compound; symmetry; system; measured; method; remark; result
rhombohedral CuAlAsCl; No. 160; ε_biax = +2.4% in the (0001) plane, all other strains zero; -; DFT-r2SCAN; -; calculated band gap 1.57 eV
tetragonal Nb3Mo3C4; No. 99; -; -; LAK; -; density of states within about 0.2 eV of the Fermi level 0.447 states/eV per atom
ZrMoO5; I4mm; at 4 GPa; -; DFT-PBEsol; -; volume 18.5 Å³/atom
ferruccite (NaBF4); Cmcm; +2% biaxial strain in the (001) plane; -; GW (G0W0@PBEsol); -; calculated smallest direct gap 12.77 eV
orthorhombic TiZr2NbSi4; No. 25; -; -; DFT-PBEsol; -; "density 5.493 g/cm³; mean distance to the nearest neighbour 2.613 Å; lattice constant a 3.682 Å; lattice constant b 7.453 Å; lattice constant c 4.798 Å; mean distance from the Nb site to its 10 nearest neighbours 2.783 Å"
WMn3O8; C2/m; -; -; PET-OMat-S (machine-learned potential); -; lowest optical phonon at the zone centre (negative if imaginary) 70.17 cm⁻¹
SnGeBi4S8; C2/m; -; -; PBE0; -; calculated band gap 1.66 eV
orthorhombic ZrTiSiGe; No. 47; uniaxial [001] strain of +3%; -; DFT-PBEsol; -; "density of states within about 0.2 eV of the Fermi level 0.538 states/eV per atom; mean Fermi velocity 3.560 10⁵ m/s; energy relative to the unstrained cell 3.143 meV/atom; uniaxial stress, positive in tension 2.336 GPa"
tetragonal CoSbO3; No. 99; under biaxial strain of +1.6% in the (001) plane; -; DFT (LDA); -; largest spin moment on one atom 2.631 μB
monoclinic TiVO4; No. 14; under biaxial strain of -1.5% in the (001) plane; -; DFT-r2SCAN; -; "lattice constant a 5.335 Å; lattice constant b 4.466 Å; lattice constant c 5.455 Å; density 4.529 g/cm³; mean distance to the nearest neighbour 1.901 Å; shortest distance from O to its first shell of neighbours 1.875 Å"
LaOBiS2; -; 2D sheet, in-plane strain: +1%, biaxial; -; r2SCAN+rVV10; -; calculated smallest direct gap 1.157 eV
monoclinic VCrB7C; No. 6; -; -; DFT (LDA); -; density of states within about 0.2 eV of the Fermi level 0.117 states/eV per atom
monoclinic Ti3Te4; No. 12; under biaxial strain of +0.5% in the (001) plane; -; PET-OMat-S (machine-learned potential); -; volume 24.6 Å³/atom
AuNi; P4/mmm; -; -; MS2; doubtful; mean Fermi velocity 3.906 10⁵ m/s
YScBN3; C2/m; -; -; optB88-vdW; doubtful; mean electron mass 0.33 m_e
hexagonal MgS; No. 186; 4.5 GPa; MgS (Fm-3m) at ambient pressure: highest zone-centre phonon = 240 cm⁻¹ (infrared spectroscopy); DFT-PBEsol; without LO-TO splitting; top optical phonon 446 cm-1
In4Ga2P5As; Pm; +1% biaxial strain in the (100) plane; -; HSE06@PBE; -; calculated band gap 0.97 eV
rhombohedral AsI3; No. 148; -; -; DFT (LDA); doubtful; hole mass (harmonic mean over directions) 1.150 m_e
Al3As2Sb; P3m1; +1.5% biaxial strain in the (10-10) plane; -; DFT-r2SCAN; doubtful; mean electron mass 0.35 m_e
GeSc2SeTe3; -; 2D sheet, in-plane strain: -0.5%, biaxial; -; DFT-PBE; doubtful; electron affinity 4.61 eV
tetragonal La2CoZn8; No. 123; -; -; DFT-PBE; -; largest spin moment on one atom 0.820 μB
orthorhombic K2Zn3P2I2; No. 46; -; -; PBE0@PBE; -; calculated band gap 3.78 eV
monoclinic Cu4ClI3; No. 8; 1 GPa; -; vdW-DF; -; calculated band gap 1.13 eV
rhombohedral AuAlTe2; No. 166; -; -; PET-MAD-S 1.6 (machine-learned potential); -; volume 24.4 Å³/atom
AuNi2; I4/mmm; no spin; -; DFT-PBEsol; -; volume 12.6 Å³/atom
tetragonal Zr2Ir; No. 140; under biaxial strain of +0.5% in the (001) plane; -; DFT-PBEsol; -; "density of states within about 0.2 eV of the Fermi level 1.202 states/eV per atom; energy relative to the unstrained cell 0.912 meV/atom; mean in-plane stress, positive in tension 1.465 GPa"
orthorhombic LiTaO3; No. 63; -; LiTaO3 (R3c): volume = 10.57 Å³/atom (293 K, diffraction); SevenNet-l3i5 (machine-learned potential); -; volume 14.7 Å³/atom
Ca2TiMnO6; Fm-3m; on the lattice of Sr2TiMnO6; -; SevenNet-0 (machine-learned potential); -; "longitudinal speed of sound in a polycrystal 7.650 km/s; transverse speed of sound in a polycrystal 4.362 km/s; elastic Debye temperature 633.8 K"
monoclinic HfSSe; No. 12; [010], [001] shear strain component = +1.5%; -; PET-OMAD-S+D3(BJ) (machine-learned potential); -; "energy relative to the unstrained cell 0.753 meV/atom; shear stress 0.751 GPa"
orthorhombic La2Rh3Ni2C4; No. 69; -; -; DFT-PBE; -; volume 13.2 Å³/atom
GaAl3O6; Cm; -1.5% biaxial strain in the (001) plane; -; DFT-PBEsol; -; "lattice constant a 11.78 Å; lattice constant b 2.916 Å; lattice constant c 5.733 Å; density 4.284 g/cm³; mean distance to the nearest neighbour 1.793 Å; shortest distance from O to its first shell of neighbours 1.754 Å"
rhombohedral InGa2Al2As5; No. 160; -; -; PET-MAD-S 1.6 (machine-learned potential); -; volume 23.9 Å³/atom